{"formula": "RuCrAs", "sg": "Pnma, no. 62", "xc": "PBE", "atomic volume [Å³ per atom]": 14.7}
{"formula": "VYB₄", "sg": "Pbam, no. 55", "xc": "r2SCAN", "magnetization M [Bohr magnetons per atom]": 0.00}
{"formula": "LiAlSi2O6", "sg": "I-42d", "xc": "r2SCAN+D4", "density [g/cm3]": 2.58, "energy above the lowest-energy combination of other phases [meV per atom]": 61, "experiment": "LiAlSi2O6 (spodumene, C-centered clinopyroxene, C2/c): density 3.176 g/cm³ (from unit cell)"}
{"formula": "CsCl-type AuY", "xc": "r2SCAN", "atomic volume [Å³ per atom]": 23.0, "experiment": "volume 22.54 Å³/atom (diffraction)"}
{"formula": "InLaBa₂Se₅", "sg": "Cmc2₁, no. 36", "xc": "HSE06", "calculated band gap [eV]": 1.96}
{"formula": "gamma-lithium metaborate", "xc": "the RPA on the volume (on PBEsol's orbitals)", "RPA equilibrium volume [Å³ per atom]": 7.15, "experiment": "LiBO2 (P21/c): volume 9.26 Å³/atom (diffraction)"}
{"formula": "SnPd₃", "sg": "Pm3̄m, no. 221", "xc": "BEEF-vdW", "atomic volume [Å³ per atom]": 16.9, "experiment": "volume 15.71 Å³/atom (diffraction)"}
{"formula": "Be₂LiH₅", "sg": "P2, no. 3", "xc": "PBE", "density [g/cm3]": 0.69, "energy above the lowest-energy combination of other phases [meV per atom]": 27, "cohesive energy per atom [eV/atom]": 2.69}